AM05 run on CsCl-type SiRu, under biaxial strain of +1.6% in the (001) plane finished: density of states within about 0.2 eV of the Fermi level = 0.121 states/eV per atom, energy relative to the unstrained cell = 11.14 meV/atom, mean in-plane stress, positive in tension = 8.912 GPa
PBEsol run on LaPd2Ge2 [I4/mmm], strained +6.75% in shear between [100] and [001] finished: density of states within about 0.2 eV of the Fermi level = 0.551 states/eV per atom, energy relative to the unstrained cell = 14.66 meV/atom, shear stress = 3.597 GPa
PBEsol run on LiCu2H6 [P321], with the lattice vectors of LiAg2H6 finished: mean distance to the nearest neighbour = 1.778 Å, mean distance from the Cu site to its 6 nearest neighbours = 1.717 Å
TPSS run on Ge3TiO8 [C2/m] finished: theoretical smallest direct gap = 2.080 eV
SevenNet-0 (machine-learned potential) run on In2TlScCl6 [Fm-3m], at 8 GPa finished: volume = 25.9 Å³/atom
HSE06@PBE run on Ta2O5 [Cmmm], under biaxial strain of -0.5% in the (100) plane finished: theoretical smallest direct gap = 4.603 eV [experiment: unstrained Ta2O5 (Amm2): band gap 4.0 eV (powder, diffuse reflectance)]
PBEsol run on Ge3Si3N8 [R3], strained +4.5% in shear between [0001] and [11-20] (remark: doubtful) finished: hole mass (harmonic mean over directions) = 1.226 m_e
PET-MAD-S 1.6 (machine-learned potential) run on In3Al3AsSb5 [P3m1] finished: lowest optical phonon at the zone centre (negative if imaginary) = 25.65 cm⁻¹
PBEsol run on Al2O3 [R3m] (remark: without LO-TO splitting) finished: highest zone-center phonon = 857 cm-1 [experiment: Al2O3 (corundum, R-3c): highest zone-centre phonon 751 cm⁻¹ (ceramic, Raman backscattering)]
r2SCAN+rVV10 run on Mo2Se3Te [Imm2], under biaxial strain of -3% in the (010) plane finished: hole mass (harmonic mean over directions) = 0.709 m_e
r2SCAN run on alpha-CoSO4, at 3 GPa finished: magnetic moment = 0.50 μB/atom
LDA run on WMoN2 [P3m1], ordering with P3m1 symmetry, 6% of pairs unlike finished: volume = 9.8 Å³/atom